Calculated properties

SnCdAg2S2Se2 (space group Fmm2, #42) by r²SCANh → atomic volume 26.1 Å3/atom
SnBeSb2 (space group I-42d, #122) by r²SCAN+rVV10 → atomic volume 28.0 Å3/atom
Heusler Pd2MnGe by DFT-PBEsol → atomic volume 14.3 Å3/atom
Ni10PtFe (space group C2/m, #12) by HSE12 → atomic volume 11.9 Å3/atom
ordered RbAuSe0.5S0.5 (space group Amm2, #38) by r²SCAN+D3(BJ)-ATM+SOC → atomic volume 30.5 Å3/atom
PbCa3S4 (space group P4/mmm, #123) by DFT-PBEsol → atomic volume 23.3 Å3/atom
Y2Al (space group I4/mcm) by DFT-r2SCAN → atomic volume 28.3 Å3/atom
Cd2YSbO6 (space group R3, #146) by DFT-r2SCAN → atomic volume 13.2 Å3/atom
AlNi2 (space group Cmc21, #36) by DFT-HSE06 → atomic volume 11.7 Å3/atom
elpasolite-type InAgCs2F6 by OFR2 → atomic volume 18.2 Å3/atom
Ga2InAsSb2 (space group P3m1, #156), biaxial ε_∥ = -1.2%, (0001) plane by SevenNet-0 (machine-learned potential) → atomic volume 29.6 Å3/atom
HfAg2As2 (space group P-3m1, #164) by r²SCAN-L → atomic volume 20.4 Å3/atom
BiSrSe3 (space group C2/m, #12) by DFT-PBEsol → atomic volume 31.6 Å3/atom
BiTl3Te4 (space group I4/mmm, #139) by PET-MAD-S 1.6 (machine-learned potential) → atomic volume 33.8 Å3/atom
Al3BN2As2 (space group Cm) by DFT-r2SCAN → atomic volume 14.0 Å3/atom
Ge4RuP4 (space group P1, #1), biaxial ε_∥ = +1.5%, (001) plane by PET-MAD-S 1.6 (machine-learned potential) → atomic volume 18.7 Å3/atom
BeTe (space group P42/mnm) by SevenNet-0 (machine-learned potential) → atomic volume 23.8 Å3/atom
GaIn2Ag3O6 (space group C2/m, #12) by DFT-r2SCAN → atomic volume 13.8 Å3/atom
L21 SnCuRh2 by DFT-PBEsol → atomic volume 14.4 Å3/atom [experiment: volume 14.51 Å³/atom (diffraction)]
wurtzite AlP (space group P63mc) by PET-OMAD-S (machine-learned potential) → atomic volume 20.5 Å3/atom
tetragonal BaO2 (space group I4/mmm, #139), -1.5% uniaxial strain parallel to [110] by r²SCAN+D4 → atomic volume 16.3 Å3/atom [experiment: unstrained BaO2 (I4/mmm): volume 16.33 Å³/atom (diffraction)]
AuPt4Ba (space group P-6m2, #187) by DFT-PBEsol → atomic volume 19.3 Å3/atom
bixbyite In2O3 by PET-OMAD-S+D3(BJ) (machine-learned potential) → atomic volume 12.9 Å3/atom [experiment: volume 12.94 Å³/atom (diffraction)]
Ga2ZnGeO6 (space group P-3m1, #164) by BEEF-vdW → atomic volume 12.1 Å3/atom